* Pmnb lithium manganese orthosilicate: r2SCAN+U mean atomic volume 10.6 A^3/atom [lab value: Li2MnSiO4 (Pmn21): volume 10.52 Å³/atom (295 K, diffraction)]
* orthorhombic CaMg14FeO16 (space group Pmmm): r2SCAN+U electron DOS mass m_de 0.37 m_0, effective density of states at the conduction band edge at room temperature 5.6e+18 cm⁻³, separation between the lowest conduction band and the next one of the same spin 0.31 eV, hole effective mass m_h* 22 m_0, density-of-states mass m_d* for holes 11 m_0, hole effective density of states (Nv) at room temperature 9.3e+20 cm⁻³
* tetragonal HfTi2Mo (space group P4/mmm): r2SCAN average Bader volume of Hf 23.0 Å3, average Bader volume of Ti 12.6 Å3, average Bader volume of Mo 23.0 Å3
* tetragonal LaUCd2Sb2O2 (space group P4mm): r2SCAN EFG tensor eigenvalue V_zz for O 0.58 ×10²¹ V/m², EFG asymmetry (O) 0.52, magnitude of C_Q(O) 0.359 MHz, highest nuclear quadrupole resonance frequency of oxygen 0.103 MHz
* rhombohedral ordered In0.2Ga0.8Sb (space group R3m): r2SCAN+rVV10 shortest Ga–Sb distance 2.64 Å, shortest In–Sb distance 2.75 Å
* hexagonal SrGaSn (space group P6_3/mmc), tin-119 Mössbauer spectra: r2SCAN Sn Mössbauer shift δ (w.r.t. CaSnO3 or SnO2) 1.92 mm/s, quadrupole splitting ΔE_Q of Sn 0.72 mm/s, EFG tensor eigenvalue V_zz for Sn -8.69 ×10²¹ V/m², EFG asymmetry (Sn) 0.00
* orthorhombic Ba3Cu2Al9 (space group Immm): r2SCAN EFG tensor eigenvalue V_zz for Cu 0.32 ×10²¹ V/m², EFG asymmetry (Cu) 0.71, magnitude of C_Q(Cu) 1.73 MHz, highest nuclear quadrupole resonance frequency of copper 0.932 MHz
* triclinic MgV4O8F4 (space group P1): r2SCAN+U shifted to the HSE06 gap calculated E_onset − E_g 0.04 eV, optical absorption edge at 10 μm⁻¹ (direct transitions only) 4.01 eV, direct absorption coefficient at 589 nm 0.00 per μm, ideal solar cell efficiency η (thickness L = 0.5 μm, direct absorption) 9.8 %
* orthorhombic CsAu2SbSe4 (space group I222): r2SCAN+rVV10 b-axis hole effective mass 0.50 m_0, effective hole mass along the crystallographic c axis 0.68 m_0, a-axis hole effective mass 2.4 m_0
* cubic Ti4Fe2O (space group Fd-3m): r2SCAN elastic stiffness C11 313 GPa, elastic stiffness C12 82.5 GPa, elastic stiffness C44 101 GPa
* UNp2F11 (space group Ibam): r2SCAN+U U-projected spin moment magnitude from a calculation with spin-orbit coupling 1.63 μ_B, Np-projected spin moment magnitude from a calculation with spin-orbit coupling 2.86 μ_B, net spin magnetisation including spin-orbit coupling 8.63 μB per formula unit
* monoclinic K8O3Br2 (space group C2/m): HSE06 calculated band gap E_g 2.09 eV
* Sr2BiSe4 (space group Pbam): r2SCAN+rVV10 magnitude of C_Q(Bi) 219 MHz, highest nuclear quadrupole resonance frequency of bismuth 36.5 MHz
* tetragonal ordered Sr0.5Ca0.5Si2 (space group I-4m2): r2SCAN nearest-neighbour Si–Si distance 2.28 Å, shortest Ca–Si distance 3.13 Å, shortest Sr–Si distance 3.15 Å
* monoclinic C15H17FN2O5 (space group P2_1): r2SCAN+rVV10 shortest C–H distance 1.08 Å, shortest O–N distance 1.22 Å, shortest C–F distance 1.35 Å, nearest-neighbour C–C distance 1.38 Å, shortest C–O distance 1.42 Å
* monoclinic BaAg2MgF6 (space group P2_1/c): r2SCAN shifted to the HSE06 gap n at 589 nm along the indicatrix axis 14° from the crystallographic c axis 1.59, refractive index n along [010] at λ = 589 nm 1.60, real part of the refractive index at 589 nm with the electric field 21° off the a axis 1.60